Calculated properties

Within r2SCAN, a (001)-oriented surface of orthorhombic YNiO<sub>3</sub> (thickness t = 10.3 Å) is found to have a work function Φ of 5.63 eV.
A tantalum atom occupying an aluminum lattice site (Ta<sub>Al</sub>) in NiAl<sub>2</sub>O<sub>4</sub> (I4<sub>1</sub>/amd) (1 out of 8) was studied in PBEsol, where its substitution energy equals 1.29 eV.
Within MS1, a sheet of Ni2SeS3 (P-3m1) (2 layers) is found to have a density of states within about 0.2 eV of the Fermi energy of 0.406 states/eV per atom.
Cd<sub>6</sub>S<sub>4</sub>SeTe (R3) was studied in rMS-RPBEl, where its calculated largest spacing between adjacent energy levels near the Fermi level equals 1.071 eV and its calculated HOMO-LUMO energy gap ΔE<sub>HL</sub> equals 1.071 eV.
SrY<sub>2</sub>O<sub>4</sub> (Cmcm) was studied in TASK, where its CBM effective mass equals 0.73 m₀.
Within r2SCAN, orthorhombic CsPbCl<sub>3</sub> (Pnma) is found to have a unit cell dimension a of 8.049 Å, a b-axis lattice constant of 11.29 Å and a c-axis lattice parameter of 7.836 Å. Measurements on it find a = 7.899, b = 11.246, c = 7.896 Å (orthorhombic perovskite (GdFeO3-type), 300 K, Pnma setting, powder XRD, on the paper's own axes).
Fe<sub>5</sub>Rh (P-3m1) was studied in PBEsol, where its density of states within about 0.4 eV of the Fermi energy equals 0.842 states/eV per atom, its degree of spin polarisation around E<sub>F</sub> equals 8.73 % and its largest local magnetic moment (spin contribution) equals 2.625 μB.
MnAlGe (I4mm) was studied in PBEsol+DMFT, where its calculated electronic band gap equals 0.00 eV. In experiments on MnAlGe (P4/nmm), the band gap is 0 eV (metallic, no gap).
Within PBEsol, YPd<sub>2</sub>Si (P6<sub>3</sub>/mmc) is found to have an atomic volume of 17.6 Å^3/atom.
Within SOGGA, a carbon atom occupying an oxygen lattice site (C<sub>O</sub>) in La<sub>6</sub>Sn<sub>2</sub>NO (Fm-3m) (1 out of 4) (remark: doubtful) is found to have a density of states within about 0.4 eV of the Fermi energy of 0.698 states/eV per atom.
Within PBEsol, a neutral antimony vacancy (V<sub>Sb</sub>) in Sc<sub>2</sub>SbTe (R-3m) (28-atom simulation cell, with respect to the elemental phases) is found to have a ΔE<sub>f</sub> of 3.23 eV.
A (101) film of Fe2Co2Pd (about 11 Å thick (on the ordered crystal's own axes)) was studied in PBEsol, where its density of states within about 0.2 eV of the Fermi energy equals 0.858 states/eV per atom, its degree of spin polarisation around E<sub>F</sub> equals -50.62 % and its largest local magnetic moment (spin contribution) equals 2.991 μB.
Within HSE06, a (100)-oriented surface of TlCuBiCl<sub>6</sub> (C2) (thickness t = 10.4 Å) is found to have a CBM depth below vacuum of 5.57 eV.
Ag<sub>3</sub>Zn<sub>3</sub>Ga<sub>2</sub> (C2/m) was studied in r²SCAN+SOC, where its density of states within about 0.2 eV of the Fermi energy equals 0.263 states/eV per atom.
Within PET-OMat-S (machine-learned potential), ScRuIn (I4mm) is found to have an atomic volume of 18.5 Å^3/atom.
A (010)-oriented surface of Rh<sub>2</sub>CoCu<sub>2</sub>Al<sub>5</sub> (Amm2) (thickness t = 4.2 Å) was studied in HSE06, where its calculated electronic band gap equals 0.00 eV.